crystal; space group; case; theory; result; measured
MnCo2As; I-4m2, No. 119; -; DFT-r2SCAN; "density 8.06 g/cm³; energy above competing phases 193 meV/atom; cohesive energy 3.94 eV/atom; states at Fermi level 0.86 per eV per atom"; -
Mg5Cd2Fe2S10; P-3m1, No. 164; -; r2SCAN+rVV10; energy of formation -1.15 eV/atom; -
TiW2Ni; P42/mmc, No. 131; -; DFT-r2SCAN; net moment 0.00 μB/atom; -
Ca4AuSb3; P212121; -; DFT-r2SCAN; volume 28.8 Å³/atom; -
ScGaO2; Cmcm, No. 63; -; DFT-r2SCAN; net moment 0.00 μB/atom; -
ZrNb2O5; P63mc, No. 186; -; DFT-r2SCAN; net moment 0.00 μB/atom; -
(31-1) V3PdAu2 surface; C2/m, No. 12; -; DFT-r2SCAN; surface energy 1.65 J/m2; -
TlCd2AuS4; I4/m, No. 87; -; DFT-HSE06; computed least direct gap 1.31 eV; -
LaAlZrO5; P21/c, No. 14; -; DFT-r2SCAN; volume 13.4 Å³/atom; -
HfVZn2; R-3m, No. 166; -; DFT-r2SCAN; "density 9.57 g/cm³; energy above competing phases -4 meV/atom; cohesive energy 3.71 eV/atom; states at Fermi level 0.39 per eV per atom"; -
HoOBr; P4/nmm; -; r2SCAN+rVV10; volume 19.8 Å³/atom; -
Co2SiO4 (cobalt orthosilicate); I-42d, No. 122; -; DFT-r2SCAN; "shear modulus 36 GPa; Young's modulus 99 GPa"; Co2SiO4 (olivine, Pnma): shear modulus = 62 GPa (single crystal, 298 K, Hill average of single-crystal constants, resonance)
Li5Nb2O8; P1, No. 1; start: HSE06; spin-polarised G0W0 from HSE06; margin from the conduction edge up to the lowest empty d level by G0W0 from HSE06 3.63 eV; -
PdAgGa2; P21, No. 4; -; DFT-r2SCAN; volume 15.9 Å³/atom; -
Ni6Pd8In; P-3, No. 147; -; DFT-r2SCAN; volume 13.6 Å³/atom; -
ZnSbCl7; R3m, No. 160; -; r2SCAN+rVV10; energy of formation -0.99 eV/atom; -
(110) L21 TiMnCo2 surface; -; -; DFT-r2SCAN; work function 4.68 eV; -
Cu2IrO4; Imma; -; DFT-r2SCAN; net moment 0.12 μB/atom; -
monazite-type CaSeO4; P21/c; -; DFT-r2SCAN; "density 3.87 g/cm³; energy above competing phases 8 meV/atom; cohesive energy 4.47 eV/atom"; CaSeO4 (tetragonal, I41/a): density = 3.93 g/cm³
Ca2TiVN4; P21/m, No. 11; -; DFT-r2SCAN; net moment 0.00 μB/atom; -
Bi3O4; P-1, No. 2; -; r2SCAN+rVV10; "density 9.31 g/cm³; energy above competing phases 33 meV/atom; cohesive energy 3.97 eV/atom"; -
Fe2CrVO6; R3, No. 146; start: HSE06; spin-polarised G0W0 from HSE06; margin from the conduction edge up to the lowest empty d level by G0W0 from HSE06 0.00 eV; -
h-BN-type magnesium oxide; -; -; r2SCAN+rVV10; volume 10.9 Å³/atom; MgO (Fm-3m): volume = 9.28 Å³/atom (77 K, diffraction)
MnZrO3; R3c, No. 161; -; DFT-r2SCAN; bulk modulus 176 GPa; -